Calculated properties

At the HSE06 level, rock-salt YN (space group Fm-3m, cubic) ((001)-plane biaxial strain: +1.5%) shows a calculated bandgap of 1.03 eV. When unstrained YN (Fm-3m) is measured, the band gap is 1.5 eV.

According to HSE06, tetragonal Ag<sub>2</sub>ScInS<sub>4</sub> (space group I-4, tetragonal) (applied [001]–[100] shear of +1.2%) has a calculated bandgap of 2.61 eV.

At the HSE06 level, cubic K<sub>2</sub>NbAsO<sub>6</sub> (space group Fm-3m, cubic) shows a calculated bandgap of 3.40 eV.

At the HSE06 level, cubic Nb<sub>3</sub>Cu (space group Pm-3n, cubic) shows a calculated bandgap of 0.00 eV.

At the LDA level, rhombohedral ordered PbS<sub>0.6</sub>Se<sub>0.4</sub> (space group R-3m, rhombohedral) (under uniaxial strain of -1.5% in the [0001] direction) shows a calculated bandgap of 0.00 eV.

At the HSE06 level, PdPtH6 (space group R-3) (+0.8% biaxial strain in the (10-10) plane) shows a calculated bandgap of 0.00 eV.

At the PBEsol level, NbAu2 (space group P6/mmm) shows a calculated bandgap of 0.00 eV.

At the PBEsol level, trigonal TaV<sub>2</sub>SiC<sub>4</sub> (space group P3m1, trigonal) ((10-10) biaxial strain, ε<sub>∥</sub> = +2%, ε<sub>⊥</sub> = 0) shows a calculated bandgap of 0.00 eV.

At the LDA (VWN) level, cubic K<sub>2</sub>LiYI<sub>6</sub> (space group Fm-3m, cubic) shows a calculated bandgap of 2.87 eV.

At the SOGGA11 level, orthorhombic Sc<sub>2</sub>HfPt<sub>3</sub> (space group Immm, orthorhombic) shows a calculated bandgap of 0.00 eV.

According to HSE06, tetragonal Cu<sub>2</sub>PS<sub>4</sub> (space group I-42m, tetragonal) ((001)-plane biaxial strain: +2.4%) has a calculated bandgap of 0.00 eV.

According to SCAN, In3GaAs3Sb (space group Pm) (-0.75% uniaxial strain along [001]) has a calculated bandgap of 0.00 eV.

According to HISS, cubic Ba<sub>2</sub>GaNbO<sub>6</sub> (space group Fm-3m, cubic) ((111) biaxial strain, ε<sub>∥</sub> = +3%, ε<sub>⊥</sub> = 0) has a calculated bandgap of 5.28 eV.

According to PBEsol, tetragonal AgAlS<sub>2</sub> (space group P-4m2, tetragonal) has a calculated bandgap of 1.43 eV. In the lab, AgAlS2 (I-42d) shows a band gap of 3.19 eV (single crystal, 300 K, thermoreflectance).

According to HSE06+D3(BJ), rhombohedral BSe (space group R-3m, rhombohedral) (keeping the BS lattice) has a calculated bandgap of 2.76 eV.

According to r2SCAN, orthorhombic Sr<sub>2</sub>AgGa<sub>3</sub> (space group Pmm2, orthorhombic) has a calculated bandgap of 0.00 eV.

At the r2SCAN level, cubic KBaAs (space group F-43m, cubic) shows a calculated bandgap of 1.31 eV.

At the r2SCAN+rVV10 level, triclinic CaZrPbO<sub>5</sub> (space group P-1, triclinic) shows a calculated bandgap of 2.01 eV.

At the r2SCAN level, TiRuO3 (space group R-3) shows a calculated bandgap of 0.45 eV.

According to sX-LDA, orthorhombic Al<sub>2</sub>ZrO<sub>5</sub> (space group Cmcm, orthorhombic) ((001)-plane biaxial strain: +1%) has a calculated bandgap of 6.28 eV.

At the GW (G₀W₀@HSE06) level, orthorhombic LaYO<sub>3</sub> (space group Imma, orthorhombic) shows a calculated bandgap of 5.60 eV.

At the DD-r2SCANH level, orthorhombic SrSnO<sub>3</sub> (space group Cmcm, orthorhombic) shows a calculated bandgap of 5.35 eV. When SrSnO3 (Pnma) is measured, the band gap is 3.9 eV (powder, 295 K, UV-Vis-NIR reflectance).

At the HSE06 level, PdCdAu2 (space group F222) shows a calculated bandgap of 0.00 eV.

According to PBEsol, MnIr8 (space group I4/mmm) has a calculated bandgap of 0.00 eV.